Computed values

When Ca2MgSi2O7 (P-421m) is measured, the C33 is 151 GPa (295 K, piezoelectric resonance), the C44 is 30 GPa (295 K, piezoelectric resonance) and the C66 is 54 GPa (295 K, piezoelectric resonance). revPBE gives åkermanite (dicalcium magnesium disilicate) a second-order elastic constant C33 of 130 GPa, a second-order elastic constant C44 of 14.5 GPa and a second-order elastic constant C66 of 57.3 GPa.